{"formula": "YCuMgS3", "sg": "Cmcm", "xc": "HSE06 hybrid DFT", "volume [Å³ per atom]": 18.1}
{"formula": "(H3O)MgF3·6H2O", "sg": "Pc", "xc": "r2SCAN+D3", "density [g/cm³]": 1.54, "energy above competing phases [meV/atom]": 30}
{"formula": "LiVO2", "sg": "I41/amd", "case": "double counting: following, kelvin: 600", "xc": "PBEsol+DMFT at 600 K", "magnetic ions' share of the states at the poorer edge of that gap [%]": 0.0}
{"formula": "K2Pd3S4", "sg": "Fddd", "xc": "GGA-PBE", "volume [Å³ per atom]": 24.4}
{"formula": "Fe2SiS4", "sg": "Fd-3m", "experiment": "Fe2SiS4 (Pnma): volume = 18.54 Å³/atom (diffraction)", "xc": "r2SCAN meta-GGA", "volume [Å³ per atom]": 17.4}
{"formula": "Cs2CdS2", "sg": "Ibam", "xc": "r2SCAN meta-GGA", "density [g/cm³]": 4.16, "cohesive energy [eV/atom]": 2.87}
{"formula": "Ni2Ga2Sn", "sg": "P3m1", "xc": "GGA-PBE", "magnetic moment [μB per atom]": 0.00}
{"formula": "LiSc2Ga", "sg": "Fm-3m", "xc": "r2SCAN meta-GGA", "formation energy [eV per atom]": -0.37}
{"formula": "SnSiO3(SeO4)", "sg": "P1", "xc": "r2SCANh", "magnetic moment [μB per atom]": 0.00}
{"formula": "Na2GeSi", "sg": "C2/c", "case": "no spin", "xc": "r2SCAN meta-GGA", "formation energy [eV per atom]": -0.13}
{"formula": "KOsO3", "sg": "R-3", "xc": "r2SCAN meta-GGA", "density [g/cm³]": 6.21, "energy above competing phases [meV/atom]": 74, "cohesive energy [eV/atom]": 4.90}
{"formula": "InTiO3", "sg": "P-31m", "xc": "HSE06 hybrid DFT", "magnetic moment [μB per atom]": 0.00}
{"formula": "AlB2-type CaB2", "xc": "r2SCAN meta-GGA", "formation energy [eV per atom]": -0.21}
{"formula": "CsCl-type ThTe", "experiment": "bulk modulus = 102 GPa (high-pressure X-ray diffraction)", "xc": "r2SCAN meta-GGA", "bulk modulus [GPa]": 87}
{"formula": "Ba2BiInO6", "sg": "Fm-3m", "xc": "r2SCAN meta-GGA", "volume [Å³ per atom]": 15.2}
{"formula": "Au3Cd", "sg": "Pm-3n", "case": "spin polarisation off", "xc": "r2SCAN meta-GGA", "density [g/cm³]": 15.58, "cohesive energy [eV/atom]": 2.89, "states at Fermi level [per eV per atom]": 0.33}